DFT results

When undoped LiNbO3 (R3c) is measured, the band gap is 4.0 eV (approximate value). According to DFT-HSE06, H at the O position (H(O)) in ferroelectric lithium niobate (R3c) (1 in 24) (remark: doubtful) has a computed widest gap near the Fermi level of 3.713 eV, a net spin moment of the cell of 1 μB and a largest spin moment on one atom of 0.277 μB.

According to DFT (LDA), Se at the C position (Se(C)) in tetragonal magnesium acetylide (P4_2/mnm) (1 in 32) has a computed widest gap near the Fermi level of 1.693 eV and a computed gap between filled and empty levels of 0.029 eV.

In experiments on undoped Cu2ZnGeSe4 (tetragonal), the band gap is 1.63 eV. According to DFT-r2SCAN, In at the Cu position (In(Cu)) in stannite-type copper zinc germanium selenide (1 in 10) has a computed widest gap near the Fermi level of 0.263 eV and a computed gap between filled and empty levels of 0.000 eV.

At the r2SCAN+D3(BJ)-ATM level, Hg at the Al position (Hg(Al)) (site 2 of 4) in tetragonal ordered Ga0.125Al0.875P (P-42m) (1 in 14) shows a computed widest gap near the Fermi level of 1.593 eV and a computed gap between filled and empty levels of 0.000 eV.

According to DFT-PBEsol, rhombohedral BiCd2YO6 (R3) has a computed widest gap near the Fermi level of 1.593 eV and a computed gap between filled and empty levels of 1.070 eV.

In experiments on BaMoO4 (I41/a), the optical gap is 4.3 eV (scheelite, powder, solid-state synthesis at 900 C, crystallite size 154 nm, UV-Vis absorption). According to AM05, scheelite-type barium molybdate (I4_1/a) has a computed widest gap near the Fermi level of 4.088 eV and a computed gap between filled and empty levels of 4.088 eV.

According to DD-r2SCANH, P at the Se position (P(Se)) (site 1 of 3) in trigonal Sn4ZrS7Se3 (P3m1) (1 in 9) (remark: doubtful: a missing or small moment may come from starting with too little spin, or none) has a computed widest gap near the Fermi level of 0.773 eV, a net spin moment of the cell of 0.000 μB and a largest spin moment on one atom of 0.000 μB.

When undoped LaSF (P4/nmm) is measured, the optical gap is 2.8 eV (at an unstated temperature). At the PBEsol0 level, Se at the S position (Se(S)) in PbFCl-type lanthanum fluorosulfide (1 in 8) shows a computed widest gap near the Fermi level of 2.852 eV and a computed gap between filled and empty levels of 2.852 eV.

At the DFT-HSE06 level, O at the C position (O(C)) in trigonal SnSi4C (P3m1) (1 in 4) shows a computed widest gap near the Fermi level of 0.403 eV and a computed gap between filled and empty levels of 0.403 eV.

At the r2SCAN0 level, P substituting for O (site 1 of 9) in US2O9 (P-1) (1 in 18) (remark: doubtful) shows a computed widest gap near the Fermi level of 3.297 eV.

According to r2SCAN+rVV10, Cl at the O position (Cl(O)) (6-fold site) in tetragonal Lu2Ba2O5 (P4/mmm) (1 in 20) (remark: doubtful) has a computed widest gap near the Fermi level of 1.555 eV.

Experiment gives undoped ZnAs2 (monoclinic, P21/c) a band gap of 1.05 eV (exciton optical spectroscopy). At the DFT-HSE06 level, a neutral Zn monovacancy (V(Zn)) in tetragonal zinc diarsenide (I4_122) (24-atom cell) shows a computed widest gap near the Fermi level of 1.110 eV and a computed gap between filled and empty levels of 0.000 eV.

At the r2SCAN+D3(BJ)-ATM level, tetragonal In5AgS4Se4 (P-42m) shows a computed widest gap near the Fermi level of 0.680 eV and a computed gap between filled and empty levels of 0.680 eV.

At the optB86b-vdW level, monoclinic ZnCs2Po2 (C2/c) shows a computed widest gap near the Fermi level of 1.414 eV and a computed gap between filled and empty levels of 1.414 eV.

According to DFT-r2SCAN, monoclinic Ga2In4PAs5 (C2) has a computed widest gap near the Fermi level of 0.340 eV and a computed gap between filled and empty levels of 0.340 eV.

According to DFT-r2SCAN, Cd at the Ni position (Cd(Ni)) in rhombohedral NiBa3O4 (R-3c) (1 in 4) has a computed widest gap near the Fermi level of 1.260 eV and a computed gap between filled and empty levels of 1.260 eV.

According to DFT-HSE06, a neutral He interstitial in K2PdTe2 (C2/m) (35-atom cell) has a computed widest gap near the Fermi level of 0.921 eV and a computed gap between filled and empty levels of 0.921 eV.

At the HISS level, orthorhombic Al3Ga4As7 (Imm2) shows a computed widest gap near the Fermi level of 2.216 eV and a computed gap between filled and empty levels of 2.216 eV.

In experiments on Ga2Te5 (I4/m), the smallest direct gap is 1.36 eV (film, optical absorption corrected for scattering). According to HISS, tetragonal digallium pentatelluride (I4/m) has a computed widest gap near the Fermi level of 1.876 eV and a computed gap between filled and empty levels of 1.876 eV.

Experiment gives undoped GeO2 (rutile, P42/mnm) an optical gap of 5.35 eV (direct-allowed transition). At the CAM-B3LYP level, Au at the Ge position (Au(Ge)) in rutile germanium dioxide (1 in 8) (remark: doubtful) shows a computed widest gap near the Fermi level of 1.855 eV, a net spin moment of the cell of 0.000 μB and a largest spin moment on one atom of 0.000 μB.

According to DFT-HSE06, a neutral Zn monovacancy (V(Zn)) (site 1 of 3) in rhombohedral Zn3Hg2S3Se2 (R3m) (40-atom cell) has a computed widest gap near the Fermi level of 1.063 eV and a computed gap between filled and empty levels of 0.000 eV.

At the DD-r2SCANH level, a neutral Br vacancy (site 3 of 3) in Li3Tl2Br5 (C2/m) (30-atom cell) shows a computed widest gap near the Fermi level of 2.751 eV, a computed gap between filled and empty levels of 1.583 eV, a net spin moment of the cell of 1 μB and a largest spin moment on one atom of 0.101 μB.

According to DFT-HSE06, rhombohedral IrNaS2 (R-3m) has a computed widest gap near the Fermi level of 2.152 eV and a computed gap between filled and empty levels of 2.152 eV.

At the DFT-HSE06 level, Cl at the O position (Cl(O)) (site 1 of 2) in rhombohedral IrSr3O6 (R-3) (1 in 24) (remark: not the ground state) shows a computed widest gap near the Fermi level of 1.282 eV, a computed gap between filled and empty levels of 1.282 eV, a net spin moment of the cell of 11 μB and a largest spin moment on one atom of 1.480 μB.